Simulation summary

## alpha-Co (#194)
PBEsol results
remark: doubtful
average electron speed at the Fermi level: 3.478 10⁵ m/s

## β-GaS, sheet, 2-layer stack
revPBE+D3(BJ) results
calculated bandgap: 2.14 eV
expt.: GaS (hexagonal layered, P63/mmc): optical gap = 3.02 eV (few layers, film, 2 layers, UV-visible absorption spectroscopy)

## IrIn2 (Fddd), (010) surface, 7.5 Å film
PBE results
surface energy: 0.94 J m-2

## ordered AlSe0.5S0.5 (#160), Cl atom occupying a S lattice site (site 1 of 2), substituted fraction x = 1/8
PBE+D3(BJ) results
lattice constant a: 3.638 Å
unit-cell edge length c: 48.04 Å
average distance from the impurity site to the 3 nearest atoms: 2.584 Å
atomic volume change ΔΩ/Ω_0: 0.275 %

## NbHfCN(11-20) surface (#160), 6.3 Å thin film
rev-vdW-DF2 results
remark: doubtful: it includes the strain energy of another functional's geometry
surface energy: 3.43 J m-2

## ordered Mg0.75Zn0.25SiN2 (#1), neutral N interstitial, 32 atoms per supercell
r2SCAN+D3(BJ)-ATM results
total magnetic moment per cell: 1 Bohr magnetons
largest on-site spin moment: 0.199 Bohr magnetons

## 2H-Si0.5Ge0.5, Sb atom occupying a Si lattice site, substituted fraction x = 1/18
LDA results
lattice constant a: 3.913 Å
unit-cell edge length c: 6.409 Å
average distance from the impurity site to the 4 nearest atoms: 2.605 Å
atomic volume change ΔΩ/Ω_0: 1.603 %

## NiPdGeSi (#31)
MACE-MPA-0 (machine-learned potential) results
remark: without LO-TO splitting
highest-frequency Γ mode without LO–TO splitting: 307 1/cm

## W3S5Te (#8), sheet, 1L nanosheet
PBEsol results
remark: doubtful: it includes the strain energy of another functional's geometry
formation energy: -0.74 eV/atom

## α-CsCl (Pm-3m)
HSE06@PBE results
calculated width of the largest electronic gap close to E_F: 6.643 eV
calculated HOMO-LUMO gap: 6.643 eV
expt.: band gap = 8.3 eV (CsCl type, mostly low-temperature values)

## ordered Ge0.5Si0.5O2 (#109)
PBEsol results
volume: 8.6 Å³ per atom

## WNbS2Te2 (#187), neutral W-on-Te antisite, pure-element reservoirs, 24-atom supercell
rev-vdW-DF2 results
energy of formation: 2.70 eV

## AgP2 (P21/c), (001) surface, 18.1 Å film
PBE results
calculated direct gap E_g,dir: 0.371 eV

## ordered In0.5Al0.5P0.5Sb0.5 (#156), neutral Sb monovacancy, pure-element reservoirs, 36-atom supercell
LAK results
remark: doubtful: it includes the strain energy of another functional's geometry
energy of formation: 3.40 eV

## GeSi5N8 (I-4), Ce substituting for Si (site 2 of 2), 1 in 10
PBE results
lattice constant a: 6.653 Å
unit-cell edge length c: 6.750 Å
average distance from the impurity site to the 4 nearest atoms: 2.213 Å
atomic volume change ΔΩ/Ω_0: 6.216 %

## ordered Ga1.5Al1.5As1.5Sb0.5Bi (#8)
PBE results
bulk modulus K: 51 GPa